{"compound": "Si2Te3", "space_group": "#162", "method": "r2SCAN+D4", "density ρ [g/cm³]": 5.12, "energy above the convex hull of competing phases [meV per atom]": 108, "DOS at the Fermi level [per eV per atom]": 0.41, "experiment": "Si2Te3 (hexagonal, P-31c): density = 4.53 g/cm³ (X-ray)"}
{"compound": "Tb4PtGa12", "space_group": "Im-3m", "method": "r2SCAN, for the best-conducting or the mean polarisation", "lowest plasmon energy (best-conducting or mean polarization) [eV]": 14.52}
{"compound": "ordered InTe0.5Se0.5", "space_group": "#160", "method": "r2SCAN+rVV10", "density ρ [g/cm³]": 5.56, "energy above the convex hull of competing phases [meV per atom]": 19, "E_coh per atom [eV/atom]": 3.15}
{"compound": "Ca2SnO4", "space_group": "#55", "method": "DFT-HSE06", "high-frequency dielectric constant": 3.48, "lowest zone-center optical phonon frequency [1/cm]": 107, "highest Γ-point phonon frequency including LO–TO splitting [1/cm]": 664}
{"compound": "NaCd3", "space_group": "#225", "method": "r2SCAN+rVV10", "calculated electronic band gap [eV]": 0.00}
{"compound": "CdAsP", "space_group": "#24", "method": "DFT-r2SCAN", "density ρ [g/cm³]": 5.07, "energy above the convex hull of competing phases [meV per atom]": 30, "E_coh per atom [eV/atom]": 2.59}
{"compound": "Sc2GeTe4", "space_group": "#12", "method": "AMSET without the carriers' screening of phonons (r2SCAN's bands fitted to HSE06's, with spin-orbit coupling)", "relative contribution of polar optical phonons to hole scattering in the pure crystal at 600 K [%]": 97, "thermoelectric power factor (PF) anisotropy ratio, best/worst axis, with hole doping optimized for the best axis (AMSET, T = 600 K)": 5.9, "p-type PF_max (AMSET, best axis, 600 K) [μW/(cm K²)]": 23.4, "p-type conductivity at p = 10¹⁹ cm⁻³ and 600 K (AMSET) [S/cm]": 27, "hole drift mobility μ computed using AMSET at a carrier density of 10¹⁹ cm⁻³ and 600 K [cm²/Vs]": 17}
{"compound": "PbZrO4", "space_group": "#13", "method": "r2SCAN+rVV10", "net spin moment [μB per atom]": 0.00}
{"compound": "corundum-type Mg4Ta2O9", "method": "Meep, on r2SCAN with the gap of HSE06", "zone efficiency of a planar lens at 532 nm [%]": 21.7}
{"compound": "Gd2WO6", "space_group": "#19", "method": "r2SCAN+U", "bulk modulus [GPa]": 142}
{"compound": "antiperovskite Ca3SnO", "space_group": "#221", "method": "DFT-r2SCAN", "volume per atom [Å³ per atom]": 22.4, "experiment": "volume = 22.59 Å³/atom (diffraction)"}
{"compound": "ZrV2O7", "space_group": "Pa-3", "method": "r2SCAN+U", "volume per atom [Å³ per atom]": 17.7}
{"compound": "CdZnAlSbTe2", "space_group": "#8", "method": "DD-r2SCANH with spin-orbit coupling", "lowest direct band-to-band transition energy minus band gap in DD-r2SCANH [eV]": 0.00}
{"compound": "Nb", "method": "DFT-r2SCAN", "r2SCAN Fermi-surface spread of the superconducting gap Δ_k, including any spin-orbit correction [%]": 22, "London magnetic penetration depth of the defect-free crystal [nm]": 34, "ξ_0 (clean limit, r2SCAN + any SOC correction) [nm]": 16, "product λ⟨ω²⟩ of EPC constant and mean square phonon frequency in r2SCAN, with any SOC correction [meV²]": 368, "ω_log (r2SCAN, with any SOC correction) [meV]": 11.0}
{"compound": "Hf2Si(332) slab", "space_group": "#140", "method": "DFT-r2SCAN", "surface energy [J/m2]": 2.35}
{"compound": "InZr4Te8", "space_group": "#166", "method": "DFT-r2SCAN", "density ρ [g/cm³]": 5.56, "energy above the convex hull of competing phases [meV per atom]": 12, "E_coh per atom [eV/atom]": 4.31, "DOS at the Fermi level [per eV per atom]": 0.39}
{"compound": "Cu7Mn11O24", "space_group": "#1", "method": "r2SCAN+U, Reuss's bound at 300 K", "K_R (300 K, r2SCAN+U) [GPa]": 152.6}
{"compound": "hexagonal Co2Ge(10-12) slab", "method": "DFT-r2SCAN", "remark": "perhaps lowered by a distortion", "surface energy [J/m2]": 1.40}
{"compound": "Sr2CuO3", "space_group": "Immm", "method": "DFT-HSE06", "Λ at κ_cum/κ_L = 0.5 (HSE06 phonon BTE, 300 K) [nm]": 27.6, "Γ_4ph/Γ_total of heat-carrying modes (300 K, BTE, HSE06) [%]": 5.5}
{"compound": "Ba2NiO4", "space_group": "I4/mmm", "method": "DFT-r2SCAN", "formation enthalpy [eV/atom]": -2.09}
{"compound": "Cu4Mo5O17", "space_group": "P-1", "method": "r2SCAN+U", "high-frequency dielectric constant": 6.66, "lowest zone-center optical phonon frequency [1/cm]": 54, "highest Γ-point phonon frequency including LO–TO splitting [1/cm]": 930, "wavenumber of the lowest infrared-active vibration [1/cm]": 63, "static birefringence Δn(0)": 1.372}
{"compound": "Nb2W3", "space_group": "#139", "method": "r2SCAN+rVV10", "formation enthalpy [eV/atom]": -0.05}
{"compound": "Ti4Al2CO", "space_group": "#164", "method": "isotropic Eliashberg theory in r2SCAN", "T_c (isotropic Migdal–Eliashberg) [K]": 0.2}
{"compound": "cubic BaSnO3", "space_group": "#221", "method": "Meep, on r2SCAN with the gap of HSE06", "zone efficiency of a planar lens at 532 nm [%]": 29.5}
{"compound": "Cu2MnAlSe4(110) slab", "space_group": "#82", "method": "DFT-r2SCAN", "surface energy [J/m2]": 0.49}
{"compound": "SrCa3O4", "space_group": "R-3m", "method": "DFT-r2SCAN", "absolute ratio of negative- to positive-Grüneisen mode contributions to thermal expansion at 300 K, calculated with r²SCAN [%]": 0.00, "mean linear thermal expansion coefficient at 300 K within the full quasi-harmonic approximation (r2SCAN) [10⁻⁶/K]": 13.2}
{"compound": "K3HgO", "space_group": "#11", "method": "DFT-r2SCAN", "shear modulus [GPa]": 7, "E-modulus [GPa]": 17}
{"compound": "La5Pt2(100) slab", "space_group": "#15", "method": "DFT-r2SCAN", "work function Φ [eV]": 2.53}
{"compound": "K3Cu3As2", "space_group": "#166", "method": "DFT-r2SCAN", "shear modulus [GPa]": 13, "E-modulus [GPa]": 34}
{"compound": "NaLuO2", "space_group": "#166", "method": "r2SCANh", "formation enthalpy [eV/atom]": -3.07}
{"compound": "Lu2ZrO5", "space_group": "C2/c", "method": "DFT-r2SCAN", "volume per atom [Å³ per atom]": 13.7}
{"compound": "AlMoO3", "space_group": "#11", "method": "DFT-r2SCAN", "density ρ [g/cm³]": 5.10, "energy above the convex hull of competing phases [meV per atom]": 133, "E_coh per atom [eV/atom]": 6.02}